First-principles data

Within DFT (r2SCAN), cubic CdZn3Se4 (P-43m) is found to have a formation energy of -0.81 eV per atom.

Within r2SCAN+rVV10, orthorhombic Cu2SiS3 (Cmc21) (temperature: 300, grain: 30) is found to have a lattice thermal conductivity along c at 300 K by the Boltzmann equation in r2SCAN of 6.93 W/(m K). Experimentally, Cu2SiS3 (Cmc21) has a thermal conductivity of 2.3 W/(m K) (high-temperature allotrope, polycrystal, 298 K).

Within DFT (r2SCAN), tetragonal Li2PbMgO4 (I-4m2) is found to have a volume of 10.4 Å³ per atom.

Within r2SCAN+U, hexagonal Cs3VF8 (P63mc) is found to have a least principal strain coefficient in a field along the polar axis of 2.2 pC/N and a largest piezoelectric shear coefficient of 10.3 pC/N.

Within the RPA on formation and cohesion (on r2SCAN's orbitals), 211 MAX phase V2AlC is found to have a formation energy by the RPA of -0.54 eV per atom. As measured, it has a formation enthalpy of -188 kJ/mol, or -0.488 eV per atom (give or take 0.037, at 298 K, from a reaction's equilibrium temperature).

ferroelectric LiTaO3 was studied in G₀W₀@r2SCAN, with spin-orbit coupling where it matters, at 300 K, where its density-of-states mass of the electrons by G0W0 equals 2.86 mₑ.

orthorhombic La3RhSe2 (Immm) was studied in DFT (r2SCAN), where its net magnetic moment equals 0.00 μB per atom.

a (10-10)-oriented hcp Ag surface was studied in DFT (r2SCAN), where its surface energy equals 0.95 J/m². Experimentally, Ag (Fm-3m) has a mean surface energy of 1.12 J/m² (at the melting point).